rutile-type CrO2 by r²SCAN+D3 => P-wave velocity 9.24 km/s, shear wave velocity 5.00 km/s, Debye temperature θ_D 772 K
LuNi2B2C (#139) by r²SCAN+D3 => V/N 10.3 Å³/atom
RbOs2O6 beta-pyrochlore by r²SCAN+D3 => lattice constant a 10.091 Å; vs measured: a = 10.114 Å (β-pyrochlore)
LiGaO2 (#33), structure relaxed at the r²SCAN level by B3LYP => computed E_g^dir 5.43 eV; vs measured: band gap 5.2 eV
rock-salt ZrC (#225) by HSE06+D3 => lattice constant a 4.644 Å; vs measured: a = 4.698 Å (B1 (NaCl), MC_x)
YbCd6 (#197) by HSE06+D3 => ΔE_f -0.23 eV atom⁻¹
defect chalcopyrite HgIn2Te4, r2SCAN+rVV10 optimized structure by an optimally tuned hybrid with spin-orbit coupling => computed band gap 1.12 eV; vs measured: band gap 0.86 eV
YCl3 (#12) by GGA-PBEsol => V/N 32.5 Å³/atom; vs measured: volume 31.05 Å³/atom (diffraction)
hexagonal InGaO3 by vdW-DF3-opt2 => ΔE_f -1.87 eV atom⁻¹
MgS (F-43m) by r²SCAN => computed E_g^dir 4.15 eV
B2 ScAl (#221) by vdW-DF3-opt2 => lattice constant a 3.355 Å; vs measured: a = 3.45 Å (CsCl type, 298 K)
spessartine (Mn3Al2Si3O12) by PBE+U => ΔE_f -2.87 eV atom⁻¹; vs measured: formation enthalpy -5695 kJ/mol (polycrystal)